DFT results

L10-ordered MnGa, (1 1 0) surface, slab thickness = 3.8 Å | AM05 (remark: doubtful: it includes the strain energy of another functional's geometry) | γ_surf: 1.8 J m⁻²
MgO, film, in (0001) orientation,, around 11 Å in thickness | MS2 | electron affinity: 2.1 eV
CrMnAlSb (P21, #4) | PET-OMat-S (machine-learned potential) | Hill shear modulus: 48.55 GPa | polycrystalline Young's modulus (Hill): 127.7 GPa
ScGa2AlO6 (R3, #146) | PBE+rVV10L (remark: doubtful) | directionally averaged hole effective mass (harmonic mean): 2.063 mₑ
Na3AgIn2 (Fd-3m), Zn substituting for Ag, 1 in 4 | r2SCAN meta-GGA | substitution energy: 0.2 eV
Ti2NbCo8Al (Pmm2), Cu substituting for Co (site 2 of 4), 1 in 16 | GGA-PBEsol | electronic DOS in a window of about ±0.4 eV centered on the Fermi energy: 1.297 states/eV per atom | DOS spin polarization near E_F: -0.46 % | largest local magnetic moment (spin contribution): 0.016 Bohr magnetons
ScFeGe (P31m, #157), Ru on the Fe site, 1/9 substitution | r2SCAN meta-GGA | electronic DOS in a window of about ±0.4 eV centered on the Fermi energy: 0.545 states/eV per atom | DOS spin polarization near E_F: -30.85 % | total spin moment per cell: 20.6 Bohr magnetons | largest local magnetic moment (spin contribution): 2.921 Bohr magnetons
monoclinic InGaO3 (C2/m, #12) | HSE06@PBE | calculated direct band gap: 3.410 eV; vs experiment: band gap 3.3 eV (β-Ga2O3 type, approximate)
Ge2SiC (P3m1), Al substituting for Si, 1 in 9 | GFN1-xTB (tight binding) | electronic DOS in a window of about ±0.4 eV centered on the Fermi energy: 0.171 states/eV per atom
In4PAs2Sb (Pm), neutral In vacancy (next to 3 As and 1 Sb), 32-atom cell | GGA-PBEsol | avg. 1NN radial relaxation around the defect (+ outward, − inward): -0.637 angstrom | largest host-atom relaxation distance: 2.250 angstrom
Ca2InN (Cmcm, #63), (0 0 1) surface, slab thickness = 10.0 Å | GGA-PBE (remark: doubtful) | electronic DOS g(E_F): 0.398 states/eV per atom
gamma-Si3N4 | PBEsol+D3(BJ) | calculated largest E_g near the Fermi energy: 3.290 eV | calculated energy of the lowest unoccupied state relative to the highest occupied state: 3.290 eV; vs experiment: band gap 5.05 eV
Zr2TiNb3 (P-6m2, #187) | LAK (remark: doubtful: it includes the strain energy of another functional's geometry) | formation energy from the elements: 0.2 eV per atom
BaCaRu2O6 (Fm-3m, #225) | RPBE | net magnetization: 0.3 Bohr magnetons per atom
InGaAlP3 (Cm, #8) | GGA-PBE (remark: without LO-TO splitting) | highest-frequency Γ mode without LO–TO splitting: 412 cm⁻¹
PtNiCuAl3 (P4mm, #99) | SevenNet-l3i5 (machine-learned potential) | formation energy from the elements: -0.6 eV per atom